r2SCAN meta-GGA gives the (001) facet of orthorhombic barium copper oxide (Ba2CuO3) in Immm (12.9 Å film) (remark: doubtful: it includes the strain energy of another functional's geometry) a surface energy of 0.4 J/m2. B3LYP gives the (010) surface of wolframite-type ScTaO4 in P2/c (11.3 Å film) an electron affinity of 2.3 eV. rSCAN gives monoclinic tantalum niobium nitride (Ta3NbN4) in C2 a volume of 11 Å³/atom. DFT (PBE) predicts that tetragonal lanthanum copper oxyselenide in P4/nmm has a volume of 18 Å³/atom. In experiments on it, the volume is 18.19 Å³/atom (diffraction). TPSS predicts that the (100) facet of monoclinic magnesium zinc oxide (Mg3Zn2O5) in C2/m (12.9 Å film) (remark: doubtful: it includes the strain energy of another functional's geometry) has a surface energy of 2.7 J/m2. rigid-ion Morse (force field) predicts that monoclinic GeMg2O8SiZn2 in Cm has a transverse speed of sound in a polycrystal of 2.748 km/s and an elastic Debye temperature of 414.9 K. DFT (PBE) gives the (11-20) facet of rhombohedral nickel tin antimonide (NiSnSb2) in R3m (8.4 Å film) a surface energy of 0.1 J/m2. DFT (PBEsol) predicts that substitutional lead on the bismuth site in rhombohedral intermetallic Mg4GaBi in R-3m (25% Pb) has a lattice constant a of 4.671 Å, a lattice constant c of 23.43 Å, a mean distance from the doped site to its 8 nearest neighbours of 2.944 Å and a change in volume per atom of -0.617 %.